Simulation summary

WBO4 (space group I41/amd)
functional: r2SCAN
max. atomic moment: 0.43 μB
magnetisation μ_0M: 0.00 T
energy of the lowest non-ferromagnetic order relative to the ferromagnetic state: -82 meV per magnetic atom

K2BC3N3 (space group Fdd2)
functional: HSE06
calculated smallest valence-to-conduction band separation at the same k-point: 3.44 eV

Ag2NiCoF6 (space group P21/c)
functional: PBE
calculated smallest valence-to-conduction band separation at the same k-point: 0.37 eV

DyAu6In (space group Pmm2), spin-restricted
functional: PBE
bulk modulus K: 107 GPa

SrLaVO4 (space group I4mm)
functional: r2SCAN
volumetric mass density: 6.04 g/cm3
energy relative to the most stable decomposition products: -16 meV per atom
cohesive energy (E_coh): 6.33 eV per atom
electronic DOS g(E_F): 0.14 per eV per atom

Li2MnO2 (space group Immm)
functional: HSE06
max. atomic moment: 2.64 μB
magnetisation μ_0M: 0.00 T
energy of the lowest non-ferromagnetic order relative to the ferromagnetic state: -61 meV per magnetic atom

Gd2Pd2Tl (space group P4/mbm)
functional: r2SCAN
shear modulus of elasticity: 34 GPa
Young's modulus E: 91 GPa

β-cobalt pyrophosphate
functional: r2SCAN+U
volumetric mass density: 4.07 g/cm3
energy relative to the most stable decomposition products: 8 meV per atom

Zr5Nb3Cd2Al4 (space group Pmm2)
functional: r2SCAN
mean atomic volume: 19.1 Å^3/atom

cubic SrTcO3
functional: r2SCAN
magnetic moment per atom: 0.00 Bohr magnetons per atom

TmWIr6 (space group P4/mmm)
functional: the Hubbard-I limit (on PBEsol, with multiplets scaled to measurement)
f-ion oxidation state (Hubbard-I): 3
energy to transfer an electron from the valence band to the f shell (Hubbard-I): 3.1 eV

magnesium hexafluorosilicate (space group Fm-3m)
functional: HSE06
calculated smallest valence-to-conduction band separation at the same k-point: 10.02 eV

BaVO3 (space group P4mm)
functional: r2SCAN+U
volumetric mass density: 6.16 g/cm3
energy relative to the most stable decomposition products: 91 meV per atom

RaHfF6 (space group R-3m)
functional: HSE06
calculated VBM–CBM gap: 9.24 eV

CuMnO3 (space group P-1)
functional: r2SCAN
mean atomic volume: 9.6 Å^3/atom

Sr2BeN2 (space group C2/m)
functional: r2SCAN
magnetic moment per atom: 0.00 Bohr magnetons per atom

Ca2MgOsO6 (space group P21/c)
functional: r2SCAN
max. atomic moment: 0.91 μB
magnetisation μ_0M: 0.20 T
Fermi-level spin polarization magnitude: 100 %
energy of the lowest non-ferromagnetic order relative to the ferromagnetic state: 10 meV per magnetic atom

Ta3WS8 (space group R3m)
functional: r2SCAN+rVV10
magnetic moment per atom: 0.00 Bohr magnetons per atom

K2LiCrF6 (space group P4/mmm)
functional: r2SCAN+U
volumetric mass density: 3.14 g/cm3
energy relative to the most stable decomposition products: 108 meV per atom

V2As (space group Pmmn), spin-restricted
functional: r2SCAN
mean atomic volume: 13.8 Å^3/atom

Li2Hg4O3 (space group Fmm2)
functional: r2SCAN
enthalpy of formation: -0.86 eV per atom

TiVP (space group P-62m)
functional: r2SCAN
mean atomic volume: 13.7 Å^3/atom

Be4AlPS4 (space group I-4)
functional: r2SCAN
volumetric mass density: 2.36 g/cm3
cohesive energy (E_coh): 4.42 eV per atom

manganese ferrite (space group Imma)
functional: r2SCAN+U
magnetic moment per atom: 2.14 Bohr magnetons per atom
measured: MnFe2O4 (spinel, Fd-3m): saturation moment per atom 0.714 μB

Zr3TaC2N2 (space group R-3m)
functional: r2SCAN
enthalpy of formation: -1.43 eV per atom

Cs2PdBrCl4 (space group P4/mmm)
functional: a learned potential, on a structure that the potential relaxed and DFT didn't
volume after relaxation with a machine-learning interatomic potential instead of DFT: 32.88 Å^3/atom
MLFF formation energy E_form of the MLFF-optimised structure without DFT re-optimisation: -1.451 eV per atom
machine-learned force field energy above the hull of competing phases (MLFF-optimised geometry, not optimised by DFT): 22 meV per atom

HgS (space group Cmcm)
functional: HSE06
calculated VBM–CBM gap: 2.61 eV
measured: HgS (phase not stated): band gap 2.0 eV (pigment vermilion)

K2S2O5 (space group P21/m)
functional: r2SCAN+rVV10
mean atomic volume: 16.9 Å^3/atom
measured: volume 17.50 Å³/atom (diffraction)

LiVMoO6 (space group Cm)
functional: r2SCAN+U
mean atomic volume: 11.6 Å^3/atom

LaMgNi4H7 (space group F-43m)
functional: r2SCAN
volumetric mass density: 5.93 g/cm3
energy relative to the most stable decomposition products: 105 meV per atom
cohesive energy (E_coh): 3.40 eV per atom
electronic DOS g(E_F): 0.33 per eV per atom

La2NiCuZn2 (space group Pmc21)
functional: PBE
magnetic moment per atom: 0.00 Bohr magnetons per atom

Gd2MoO4N (space group P-1)
functional: PBE
calculated VBM–CBM gap: 1.59 eV